Relaxed structures from a DFT study of O on Ge's site in Ge (Fd-3m)

They can include metastable forms and reference structures, such as a clean host or a free molecule. Learned potentials proposed many of the starting structures, and made any amorphous part.

A periodic cell (Ge53O), relaxed in r2SCAN with forces of up to 0.34 eV/Å left:
54
Lattice="8.5147 -8.5147 0 8.5147 0 8.5147 0 -8.5147 8.5147" pbc="T T T"
Ge 4.971 -3.544 2.142
Ge 7.86 -6.44 2.166
Ge 2.082 -0.654 2.174
Ge 9.226 -10.638 3.578
Ge 6.387 -7.803 3.579
Ge 3.55 -4.963 3.555
Ge 7.794 -9.237 4.999
Ge 4.952 -6.371 4.994
Ge 10.657 -6.375 5.003
Ge 2.143 -3.565 4.993
Ge 7.798 -3.525 4.994
Ge 4.986 -0.722 4.995
Ge 9.182 -13.499 6.376
Ge 6.378 -10.651 6.422
Ge 12.072 -10.652 6.408
Ge 3.53 -7.844 6.377
Ge 9.225 -7.806 6.407
Ge 6.382 -4.955 6.407
Ge 8.003 -0.507 7.745
Ge 7.798 -12.079 7.819
Ge 4.954 -9.227 7.819
Ge 10.646 -9.232 7.814
Ge 1.933 -6.576 7.751
Ge 7.803 -6.381 7.814
Ge 13.495 -6.385 7.824
Ge 4.971 -3.546 7.836
Ge 10.65 -3.532 7.824
O 9.207 -16.296 8.59
Ge 11.959 -13.584 9.216
Ge 9.228 -10.657 9.236
Ge 15.007 -10.535 9.211
Ge 6.378 -7.8 9.236
Ge 12.069 -7.812 9.239
Ge 9.221 -4.956 9.238
Ge 6.436 -13.534 9.258
Ge 3.501 -10.588 9.26
Ge 10.634 -12.093 10.644
Ge 7.807 -9.226 10.637
Ge 13.508 -9.219 10.645
Ge 4.941 -6.393 10.644
Ge 10.645 -6.384 10.64
Ge 7.812 -3.519 10.642
Ge 14.878 -13.456 12.033
Ge 12.087 -10.671 12.034
Ge 12.063 -16.319 12.098
Ge 9.222 -13.488 12.094
Ge 6.39 -10.64 12.072
Ge 9.225 -7.805 12.059
Ge 10.672 -9.249 13.425
Ge 7.778 -6.361 13.426
Ge 13.481 -12.065 13.493
Ge 14.919 -16.277 14.893
Ge 12.071 -13.474 14.942
Ge 9.272 -10.617 14.895

A periodic cell (Ge53O, charge -4), relaxed in r2SCAN with forces of up to 0.33 eV/Å left:
54
Lattice="8.5147 -8.5147 0 8.5147 0 8.5147 0 -8.5147 8.5147" pbc="T T T"
Ge 1.766 -0.227 1.631
O 8.739 -7.77 2.121
Ge 5.08 -3.686 2.083
Ge 7.702 -6.325 2.405
Ge 9.391 -10.468 3.373
Ge 3.568 -4.978 3.574
Ge 6.227 -7.779 3.697
Ge 7.824 -9.229 4.883
Ge 10.666 -6.383 4.908
Ge 2.1 -3.514 4.893
Ge 4.93 -0.69 4.87
Ge 4.82 -6.419 5.133
Ge 7.832 -3.471 5.055
Ge 12.092 -10.662 6.345
Ge 6.412 -10.638 6.347
Ge 9.213 -7.787 6.345
Ge 9.309 -13.56 6.388
Ge 6.364 -4.944 6.417
Ge 3.428 -7.874 6.523
Ge 7.848 -12.099 7.718
Ge 10.651 -9.225 7.743
Ge 13.526 -6.432 7.708
Ge 4.928 -9.336 7.826
Ge 7.806 -6.383 7.804
Ge 10.746 -3.512 7.802
Ge 4.983 -3.502 7.872
Ge 8.176 -0.348 7.927
Ge 1.75 -6.817 8.029
Ge 11.958 -13.612 9.057
Ge 15.07 -10.478 9.086
Ge 6.503 -13.603 9.169
Ge 9.227 -10.655 9.188
Ge 6.355 -7.824 9.198
Ge 12.078 -7.796 9.186
Ge 9.255 -4.933 9.19
Ge 3.525 -10.65 9.451
Ge 10.666 -12.102 10.564
Ge 7.803 -9.234 10.615
Ge 13.54 -9.196 10.586
Ge 4.922 -6.376 10.594
Ge 10.656 -6.379 10.618
Ge 7.868 -3.443 10.589
Ge 11.945 -16.388 11.91
Ge 14.936 -13.451 11.933
Ge 12.095 -10.65 11.977
Ge 9.232 -7.81 12.046
Ge 9.236 -13.369 12.132
Ge 6.392 -10.679 12.055
Ge 13.521 -12.067 13.403
Ge 10.669 -9.263 13.436
Ge 7.795 -6.345 13.419
Ge 14.966 -16.388 14.841
Ge 12.095 -13.482 14.855
Ge 9.251 -10.579 14.982

A periodic cell (Ge53O, charge -1, net moment 1 μB), relaxed in r2SCAN with forces of up to 0.43 eV/Å left:
54
Lattice="8.5147 -8.5147 0 8.5147 0 8.5147 0 -8.5147 8.5147" pbc="T T T"
Ge 7.967 -6.521 2.099
Ge 2.006 -0.57 2.058
Ge 4.992 -3.566 2.16
Ge 9.283 -10.595 3.576
Ge 6.424 -7.745 3.598
Ge 3.552 -4.97 3.581
Ge 7.807 -9.225 4.996
Ge 4.948 -6.38 5.025
Ge 10.652 -6.38 5.011
Ge 2.138 -3.551 4.996
Ge 7.798 -3.525 5.037
Ge 4.969 -0.721 5.003
Ge 9.171 -13.487 6.351
Ge 6.382 -10.651 6.402
Ge 12.072 -10.657 6.438
Ge 3.523 -7.865 6.383
Ge 9.226 -7.806 6.43
Ge 6.369 -4.954 6.449
Ge 1.914 -6.571 7.713
Ge 7.994 -0.505 7.693
Ge 7.782 -12.086 7.816
Ge 4.946 -9.261 7.824
Ge 10.647 -9.23 7.838
Ge 7.799 -6.386 7.839
Ge 13.518 -6.364 7.823
Ge 10.688 -3.53 7.832
Ge 4.956 -3.55 7.884
O 9.134 -16.246 8.471
Ge 11.922 -13.615 9.236
Ge 9.219 -10.67 9.242
Ge 15.03 -10.511 9.222
Ge 6.359 -7.813 9.242
Ge 12.091 -7.8 9.237
Ge 9.233 -4.946 9.236
Ge 6.459 -13.545 9.296
Ge 3.521 -10.612 9.311
Ge 7.793 -9.238 10.642
Ge 10.658 -6.376 10.638
Ge 10.599 -12.117 10.672
Ge 13.541 -9.181 10.665
Ge 4.907 -6.43 10.666
Ge 7.849 -3.49 10.654
Ge 14.874 -13.449 11.991
Ge 12.096 -10.669 12.001
Ge 9.226 -7.805 12.043
Ge 12.017 -16.374 12.108
Ge 9.171 -13.51 12.132
Ge 6.392 -10.646 12.102
Ge 10.675 -9.254 13.402
Ge 7.774 -6.354 13.393
Ge 13.486 -12.062 13.469
Ge 14.909 -16.27 14.864
Ge 12.087 -13.472 14.927
Ge 9.296 -10.626 14.9

A periodic cell (Ge53O), relaxed in r2SCAN with forces of up to 0.44 eV/Å left:
54
Lattice="8.5147 -8.5147 0 8.5147 0 8.5147 0 -8.5147 8.5147" pbc="T T T"
Ge 2.047 -0.619 1.992
Ge 7.824 -6.394 2.109
Ge 4.938 -3.514 2.186
Ge 9.225 -10.595 3.527
Ge 6.375 -7.752 3.571
Ge 3.517 -4.955 3.577
Ge 7.789 -9.205 4.963
Ge 4.917 -6.355 5.02
Ge 10.627 -6.367 4.966
Ge 2.111 -3.553 5.007
Ge 7.774 -3.495 5.02
Ge 4.968 -0.692 5.007
Ge 9.169 -13.534 6.442
Ge 6.384 -10.639 6.38
Ge 12.059 -10.641 6.411
Ge 3.503 -7.844 6.408
Ge 9.217 -7.796 6.393
Ge 6.365 -4.944 6.42
Ge 7.774 -12.058 7.815
Ge 4.969 -9.231 7.797
Ge 10.635 -9.215 7.81
Ge 7.798 -6.377 7.806
Ge 13.482 -6.356 7.815
Ge 10.655 -3.551 7.798
Ge 4.952 -3.536 7.846
Ge 1.954 -6.608 7.889
Ge 8.029 -0.539 7.877
O 9.378 -16.471 8.944
Ge 11.972 -13.558 9.246
Ge 3.526 -10.619 9.217
Ge 9.215 -10.643 9.228
Ge 14.978 -10.553 9.239
Ge 6.377 -7.8 9.226
Ge 12.065 -7.794 9.228
Ge 9.222 -4.956 9.227
Ge 6.372 -13.465 9.262
Ge 7.795 -9.22 10.638
Ge 4.952 -6.394 10.645
Ge 10.642 -6.375 10.638
Ge 7.812 -3.531 10.642
Ge 10.613 -12.071 10.652
Ge 13.497 -9.19 10.651
Ge 12.016 -16.318 12.046
Ge 14.888 -13.466 12.045
Ge 12.076 -10.649 12.032
Ge 9.179 -13.466 12.087
Ge 6.377 -10.608 12.093
Ge 9.22 -7.798 12.056
Ge 10.654 -9.234 13.433
Ge 7.788 -6.374 13.448
Ge 13.478 -12.056 13.469
Ge 12.065 -13.477 14.895
Ge 9.269 -10.603 14.922
Ge 14.952 -16.274 14.955

A periodic cell (Ge53O, charge -2), relaxed in r2SCAN with forces of up to 0.12 eV/Å left:
54
Lattice="8.5147 -8.5147 0 8.5147 0 8.5147 0 -8.5147 8.5147" pbc="T T T"
O 8.94 -8.062 0.96
Ge 7.926 -6.565 1.901
Ge 1.918 -0.562 1.895
Ge 4.947 -3.543 2.114
Ge 9.246 -10.568 3.46
Ge 6.433 -7.754 3.465
Ge 3.535 -4.955 3.568
Ge 7.781 -9.221 4.879
Ge 4.979 -6.407 4.93
Ge 10.616 -6.387 4.889
Ge 2.081 -3.506 4.924
Ge 4.967 -0.687 4.947
Ge 7.807 -3.525 4.951
Ge 9.2 -7.807 6.336
Ge 9.155 -13.435 6.355
Ge 6.37 -10.632 6.354
Ge 12.062 -10.639 6.369
Ge 3.566 -7.847 6.36
Ge 6.363 -4.94 6.371
Ge 2.811 -5.677 7.049
Ge 7.753 -12.046 7.776
Ge 4.955 -9.252 7.779
Ge 10.63 -9.21 7.765
Ge 7.794 -6.376 7.762
Ge 13.469 -6.364 7.766
Ge 5.005 -3.484 7.822
Ge 10.644 -3.543 7.766
Ge 7.975 -0.522 7.994
Ge 6.402 -13.513 9.222
Ge 12.076 -13.446 9.22
Ge 3.489 -10.606 9.221
Ge 9.208 -10.637 9.196
Ge 14.961 -10.562 9.193
Ge 6.372 -7.801 9.195
Ge 12.058 -7.797 9.204
Ge 9.213 -4.957 9.203
Ge 10.629 -12.063 10.615
Ge 7.796 -9.214 10.621
Ge 13.495 -9.212 10.621
Ge 4.942 -6.382 10.613
Ge 10.643 -6.369 10.621
Ge 7.799 -3.517 10.615
Ge 11.983 -16.353 11.959
Ge 9.167 -13.535 11.959
Ge 14.883 -13.48 12.021
Ge 12.042 -10.639 12.025
Ge 6.375 -10.636 12.052
Ge 9.218 -7.793 12.05
Ge 13.463 -12.061 13.441
Ge 10.645 -9.222 13.456
Ge 7.786 -6.365 13.453
Ge 12.032 -13.493 14.848
Ge 14.95 -16.314 14.945
Ge 9.212 -10.575 14.947
